Calculated properties

Experiment gives BP (F-43m) a band gap of 2.2 eV (powder, optical spectroscopy). HSE03 predicts that zinc-blende BP (F-43m) has a calculated energy band gap of 1.79 eV. HSE06+D3(BJ) gives Sn3Se4Te2 (P-3m1) (+0.8% uniaxial strain along [11-20]) a mean density of states in a window of roughly ±0.2 eV centred on EF of 0.058 states/eV per atom, a strain-induced change in total energy of 0.325 meV atom⁻¹ and a uniaxial stress (tension positive) of 0.603 GPa. DFT-HSE06 predicts that tetragonal TiZnIn₂ (P4/mmm) (at the lattice parameters of ScZnIn₂) has a mean density of states in a window of roughly ±0.2 eV centred on EF of 0.299 states/eV per atom. r2SCAN+rVV10 gives normal spinel magnesium indate a V/N of 12.7 Å³/atom. DFT-r2SCAN gives Y3IrNi2Al3 (P-62m) a ρab (phonon-limited, 300 K) of 90.57 μΩ cm, a phonon contribution to the c-axis resistivity at room temperature of 30.26 μΩ cm, an electron-phonon coupling constant λ of 0.579 and an electron MFP at room temperature of 3.065 nm. r2SCAN+D3(BJ)-ATM gives BaSrSeSO8 (P3m1) an enthalpy of formation of -2.12 eV per atom. r2SCAN+rVV10 predicts that trigonal TiSTe (P-3m1) (ε_biax = -3% in the (0001) plane) has a mean density of states in a window of roughly ±0.2 eV centred on EF of 0.438 states/eV per atom, a strain-induced change in total energy of 17.64 meV atom⁻¹ and a direction-averaged in-plane stress σip (positive for tension) of -4.326 GPa. CHGNet 0.3.0 (machine-learned potential) gives hexagonal PdIn (P6/mmm) a structural energy difference relative to the P213 form of 15.44 meV atom⁻¹. DFT-r2SCAN gives orthorhombic PtSnS (Pca2₁) an enthalpy of formation of -0.67 eV per atom. DFT-PBEsol gives trigonal Cu₃Rh₄Ge₂ (P-3m1) an elastic stiffness c33 of 312.8 GPa, an elastic stiffness c44 of 70.40 GPa, a polycrystalline Poisson's ratio ν (Hill average) of 0.348, a longitudinal wave speed cL in a polycrystal of 5.405 km/s, a transverse acoustic velocity vT in polycrystalline form of 2.609 km/s and a θD from the mean sound velocity of 372.7 K. DFT-PBEsol predicts that cubic ZrNbMoCu (F-43m) (remark: without LO-TO splitting) has a highest optical phonon frequency at Γ of 213 1/cm. WC gives LiTi2IO6 (R3) a calculated energy band gap of 0.37 eV. DFT-HSE06 gives orthorhombic Rb₂K₂Sr₃CaBi₄ (Fmm2) a calculated energy band gap of 1.21 eV. DFT-HSE06 predicts that hexagonal Zr₃Ti₃Ge₂As (P-62m) has a V/N of 17.8 Å³/atom. DFT-HSE06 predicts that MgHg4Se2Te3 (I-4m2) has an enthalpy of formation of -0.43 eV per atom. Experiment gives Ca3Ti2O7 (Cmc21) a formation enthalpy of -4004 kJ/mol, or -3.4582 eV/atom (298 K). DFT-r2SCAN predicts that tetragonal Ca₃Ti₂O₇ (I4/mmm) has an enthalpy of formation of -3.37 eV per atom. DFT-PBEsol predicts that monoclinic TaTi₂Mo₃Al₂ (C2) has an enthalpy of formation of -0.24 eV per atom. In the lab, HgTe (F-43m) shows a band gap of 0 eV (a semimetal, at an unstated temperature). MS0 predicts that hexagonal mercury(II) telluride (P6₃/mmc) has a calculated energy band gap of 0.00 eV. DFT-r2SCAN gives trigonal V₂Fe (P-3m1) (at p = 5 GPa) a lattice parameter a of 4.046 angstrom, a c lattice constant of 4.943 angstrom, a ρ_calc of 7.476 g/cm³, a mean nearest-neighbour (NN) spacing of 2.451 angstrom, a minimum first-shell coordination distance d_min of Fe of 2.442 angstrom and a largest Fe–ligand distance in the first coordination shell of 2.500 angstrom. DFT-HSE06 gives trigonal Cd₃ZnS₂Te₂ (P3m1) (at p = 6 GPa) a calculated Eg (direct) of 1.048 eV. MACE-MPA-0 (machine-learned potential) predicts that C49 hafnium digermanide (ε = +2% along [001], all other strain components zero) (remark: without LO-TO splitting) has a highest optical phonon frequency at Γ of 201 1/cm. DFT-HSE06 predicts that hexagonal VNiSi (P6₃/mmc) has a compression modulus of 226 GPa. DFT-HSE06 predicts that trigonal MnHgS₂ (P3m1) has a calculated energy band gap of 1.02 eV. HSE06+D3(BJ) predicts that trigonal Ti₂Mo₂S₅Te₃ (P3m1) has an enthalpy of formation of -0.92 eV per atom. PET-MAD-S 1.6 (machine-learned potential) predicts that rhombohedral Sr₆Ca₂N₄Se (R3m) has a V/N of 26.6 Å³/atom. AM05 gives tetragonal Ir₂InCd (P4/mmm) a mean density of states in a window of roughly ±0.2 eV centred on EF of 0.286 states/eV per atom and a ⟨vF⟩ of 7.997 10⁵ m/s. rSCAN predicts that tetragonal Ba₂TaSnO₆ (P4/mmm) (at p = 8 GPa) has a calculated energy band gap of 0.00 eV. SOGGA11 gives orthorhombic ReMoB₂ (Amm2) a mean density of states in a window of roughly ±0.2 eV centred on EF of 0.470 states/eV per atom and a ⟨vF⟩ of 5.794 10⁵ m/s. r2SCAN-L predicts that tetragonal ZrCdAg₂ (I-4m2) has a V/N of 19.3 Å³/atom. DFT-r2SCAN gives LiMnBr4 (I-4) (remark: doubtful) a hole effective mass (harmonic mean over directions) of 2.386 m0. DFT-r2SCAN gives cubic RuCoGaGe (F-43m) an enthalpy of formation of -0.13 eV per atom. As measured, unstrained Mn3Ge (D0_22, I4/mmm) has a saturation moment per atom of 0.23 μB (298 K, composition Mn3.4Ge). DFT-HSE06 gives hexagonal Mn3Ge (P63/mmc) (+2.4% biaxial strain in the (11-20) plane) a net magnetic moment μ of 3.19 μ_B/atom.